Formula, Space group, Case, experiment, Theory, Remark, Result
KO3Cl, Pnma, -, "volume 17.35 Å³/atom (296 K, diffraction)", PET-MAD-S 1.6 (machine-learned potential), -, volume 17.1 Å³/atom
WS2, -, "vanadium substitutional on tungsten in a sheet, 1 out of 12", -, r2SCAN, -, work function 5.78 eV
InTe, R3m, "2D sheet, 3 ML", -, LDA, doubtful, ionization potential 5.12 eV
LiNbO2, P6_3/mmc, "fluorine substitutional on oxygen, 1 out of 16", -, PBEsol, doubtful, net spin moment of the cell 0.125 μB; largest spin moment on one atom 0.018 μB
ZnSeO4(001) surface, P2/c, 9.6 Å thick, -, PBEsol, "doubtful: the cells may differ in a second way, such as a distortion that only some of them made, so their differences needn't come from the stated change", electron affinity 5.49 eV
alpha-SnO, -, "2D sheet, 3 ML", "SnO (P4/nmm): optical gap 4.2 eV (nanostructure, 1 layer, electron energy-loss onset)", LDA, -, theoretical band gap 0.44 eV
Fe2Pt3PdNi2, Cmmm, "cobalt substitutional on iron, 25% Co substitution", -, PBE, -, lattice constant a 7.319 Å; lattice constant b 7.709 Å; lattice constant c 3.870 Å; mean distance from the doped site to its 12 nearest neighbours 2.680 Å; change in volume per atom -0.545 %
WSTe, R3m, "sheet, 1 layer", -, PBE+D3(BJ), doubtful, ionization potential 5.78 eV
FeNiB2, Pmn2_1, -, -, BLYP, -, formation energy -0.20 eV/atom
MgCdCu4Si2Se8, Pm, -, -, MACE-MPA-0 (machine-learned potential), -, bulk modulus 57 GPa
BN, P-6m2, "silicon substitutional on nitrogen (site 2 of 2), 1 out of 18", -, LDA, doubtful: it includes the strain energy of another functional's geometry, substitution energy 9.03 eV
orthorhombic ZnGeN2(100) surface, Pna2_1, 13.6 Å thick, -, PBEsol, -, surface energy 1.79 J/m2
anatase HfO2(110) surface, -, 7.1 Å thick, -, r2SCAN+rVV10, doubtful: it includes the strain energy of another functional's geometry, surface energy 2.13 J/m2
BiSbSeTe2, C2/m, "bromine substitutional on tellurium (next to 1 Bi and 2 Sb), 12.5% Br substitution", -, r2SCAN+D4, -, theoretical widest gap near the Fermi level 0.219 eV; theoretical gap between filled and empty levels 0.000 eV
Mg2SiO4, I4_1/amd, "gallium substitutional on silicon, 1 out of 4", -, r2SCAN+rVV10, -, net spin moment of the cell 1 μB; largest spin moment on one atom 0.146 μB
HfTiN2, P4/mmm, -, -, PBEsol, -, volume 10.5 Å³/atom
half-Heusler ScAuSn(110) surface, F-43m, 11.5 Å thick, -, r2SCAN, -, surface energy 1.44 J/m2
Tl2CO, P3m1, -, -, PBE, -, lattice constant a 3.834 Å; lattice constant c 6.038 Å; density 9.435 g/cm³; mean distance to the nearest neighbour 2.301 Å; shortest distance between two atoms 2.266 Å
Pb2STe, P4/mmm, -, -, PBEsol, -, theoretical band gap 0.00 eV
MgHgS2, R3m, "Al substituting for Hg, under +1.5% of biaxial strain in the (0001) plane ({111} on the underlying cubic axes), 1 in 7", -, PET-OMAD-S (machine-learned potential), -, substitution energy -1.75 eV
NiAs-type SnCu, P63/mmc, "(10-10) surface, 14.1 Å film", -, PET-OMAD-S (machine-learned potential), -, surface energy 0.88 J/m2
W3MoSe4Te4, Cm, "antimony substitutional on tellurium (site 1 of 4), 12.5% Sb substitution", -, LDA, doubtful, net spin moment of the cell 0.470 μB; largest spin moment on one atom 0.090 μB
W2SiGe3(010) surface, Amm2, 7.0 Å thick, -, PBE, -, mean distance to the nearest neighbour 2.570 Å; distance between the film's outermost nuclei 5.095 Å; shortest distance between two atoms 2.527 Å
Y2Sc5InN8, C222, -, -, SevenNet-0 (machine-learned potential), -, shear modulus (Hill average) 95.54 GPa; Young's modulus (Hill average) 245.4 GPa; Poisson's ratio (Hill average) 0.284
In2GaAlSb4(010) surface, Cm, 6.8 Å thick, -, PBE, -, surface energy 0.43 J/m2
NiSi2, -, "(111)-oriented film, roughly 12 Å in thickness, outermost Si sites occupied by Ti", -, PBEsol, -, largest spin moment on one atom 0.121 μB
CrGaO3, R3c, "neutral gallium-on-chromium antisite, supercell of 40 atoms", -, r2SCAN, -, mean outward shift of the defect site's first shell of neighbours -0.005 Å; largest shift of a host atom 0.024 Å
Al2NP, P3m1, -, -, LDA, -, formation energy -0.86 eV/atom
SiGeO4, P63mc, -, -, PBE, -, formation energy -2.04 eV/atom
AlAg, R-3m, -, -, PBE, -, density of states within about 0.4 eV of the Fermi level 0.363 states/eV per atom
InGaAlP3, Cm, -, -, PET-MAD-S 1.6 (machine-learned potential), -, shear modulus (Hill average) 41.13 GPa; Young's modulus (Hill average) 104.0 GPa
CuPt-ordered InGaAs2(11-20) surface, -, 8.3 Å thick, "Ga0.5In0.5As (alloy, F-43m): band gap 0.72 eV (polycrystal, 300 K, direct, n = 5e16 to 2.5e18 cm-3, photoconductivity)", r2SCAN, -, theoretical smallest direct gap 1.395 eV